Calculated properties

| compound | space group | system | functional | remark | result | expt. |
|---|---|---|---|---|---|---|
| Hf₂Co₄AgAu | I4/mmm | - | r2SCAN | - | mass per unit volume 13.17 g/cm^3; average distance from each atom to its closest neighbor 2.674 angstrom; a 5.628 angstrom; length of lattice vector c 7.144 angstrom; Au–neighbour distance averaged over the 12 closest atoms 2.721 angstrom; Ag–neighbour distance averaged over the 12 closest atoms 2.721 angstrom | - |
| Ti₄CoIrAl₄ | P-1 | - | r2SCAN | - | net magnetic moment μ 0.25 μB per atom | - |
| FeAl | Imma | under biaxial strain of +2% in the (001) plane | MS-PBEl | doubtful: it relaxed to a cell whose proportions differ from the given one's by over 8% | DOS near EF (about ±0.2 eV) 0.554 states/eV per atom; mean Fermi velocity ⟨vF⟩ 3.988 10⁵ m/s; spin polarization near the Fermi level -35.18 %; largest local spin magnetic moment μ_spin 2.169 Bohr magnetons; strain energy per atom 9.975 meV per atom; average in-plane stress (tensile positive) 6.113 GPa | unstrained FeAl (Pm-3m): ordered moment = 0 μB (for Fe) |
| MnZnSi | I4/mmm | - | HSE06 | doubtful | formation energy 0.23 eV per atom | - |
| ReRuRhGe | F-43m | - | r2SCAN | without LO-TO splitting | highest phonon wavenumber at q = 0 (without LO–TO splitting) 151 cm^-1 | - |
| MgY₂Al | Fm-3m | - | r2SCAN | - | a 7.368 angstrom; mass per unit volume 3.804 g/cm^3; average distance from each atom to its closest neighbor 3.190 angstrom | - |
| Cu₂CdGeSe₃Te | Cm | +1% uniaxial strain parallel to [010] | HSE06 | doubtful: the k-points may have missed a band edge, or a crossing of bands | calculated band gap 0.81 eV | - |
| Hg₂OTe | Cm | - | MACE-MPA-0 (machine-learned potential) | - | cell volume per atom 25.8 Å³ per atom | - |
| Ba₂SrCdS₄ | Cmmm | - | PET-OMat-S (machine-learned potential) | - | cell volume per atom 29.9 Å³ per atom | - |
| In₃AlSe₆ | R3 | under biaxial strain of +1.5% in the (0001) plane | PBEsol | - | frequency of the lowest Γ-point optical mode (negative values denote imaginary frequencies) 51.87 cm^-1 | - |
| TaPt₂Se₄STe | Cm | - | LDA | doubtful: it includes the strain energy of another functional's geometry | formation energy -0.46 eV per atom | - |
| K₄InIBr₄ | I4/m | - | PBEsol | - | bulk modulus 16 GPa | - |
| Mg4Se3S | Pm-3m | - | PBEsol | - | mass per unit volume 3.895 g/cm^3; average distance from each atom to its closest neighbor 2.692 angstrom; S–neighbour distance averaged over the 6 closest atoms 2.692 angstrom; Se–neighbour distance averaged over the 6 closest atoms 2.692 angstrom | - |
| TaAlCu₄ | F-43m | - | mBEEF | - | DOS near EF (about ±0.2 eV) 0.835 states/eV per atom | - |
| Mg2Cd5STe6 | R3m | -1.2% biaxial strain in the (0001) plane | PBEsol | - | cell volume per atom 32.0 Å³ per atom | - |
| K₂TeBr₄I₂ | I4/m | - | PBEsol | - | cell volume per atom 35.6 Å³ per atom | - |
| fcc Ir | Fm-3m | +0.8% uniaxial strain parallel to [110] | GFN1-xTB (tight binding) | - | strain energy per atom 1.091 meV per atom; uniaxial stress (+ tensile, − compressive) 2.214 GPa | - |
| Ba₄GeS₅ | I4 | 2 GPa | HSE12 | - | calculated smallest direct gap 3.267 eV | - |
| Cu₂CdSiS₄ | Pmn2₁ | - | r2SCAN | - | formation energy -0.66 eV per atom | - |
| Sr₂ScO₄ | I4/mmm | - | SevenNet-0 (machine-learned potential) | - | C44 37.71 GPa; isotropic Poisson ratio (VRH) 0.312; aggregate compressional wave velocity VP 6.396 km/s; transverse elastic wave velocity in the polycrystal 3.343 km/s; θD^el 446.9 K | - |
| Sn2SeTe | Pmm2 | - | WC | - | formation energy -0.34 eV per atom | - |
| CaMo₂O₄ | I4₁/amd | +3.6% axial strain along [100] at fixed cross-section | PBEsol | without LO-TO splitting | highest phonon wavenumber at q = 0 (without LO–TO splitting) 568 cm^-1 | - |
| Ag₂CS₃ | P2₁/m | - | r2SCAN | - | calculated band gap 0.19 eV | - |
| CsInCl₃ | R-3 | - | r²SCAN+D3(BJ)-ATM | - | average electronic part of the relative permittivity 3.637; orientationally averaged refractive index in the long-wavelength limit 1.907 | - |
| NaScSTe | Cc | - | WC | - | calculated band gap 1.51 eV | - |
| Tl₂MgGeS₄ | I-42m | - | r2SCAN | without LO-TO splitting | highest phonon wavenumber at q = 0 (without LO–TO splitting) 396 cm^-1 | - |
| MgNb₂Rh₃ | P4/mmm | - | HISS | - | calculated band gap 0.00 eV | - |
| Ca₃CdO₄ | Cmmm | - | LDA | - | average electronic part of the relative permittivity 4.288; orientationally averaged refractive index in the long-wavelength limit 2.071 | - |
| CaTi₂O₅ | C2 | - | r²SCAN0 | - | calculated band gap 4.77 eV | - |
| MnSn₂ | I4/mcm | - | r2SCAN | doubtful: the k-mesh, or the interpolation on it, may be too coarse | cell volume per atom 21.0 Å³ per atom | volume = 20.13 Å³/atom (diffraction) |
| BaSr₃AsSe₂I | Pm | - | B3LYP | - | transverse elastic wave velocity in the polycrystal 2.172 km/s; θD^el 217.3 K | - |
| AlBP2 | P-4m2 | at 12 GPa | TPSSh | - | cell volume per atom 14.5 Å³ per atom | - |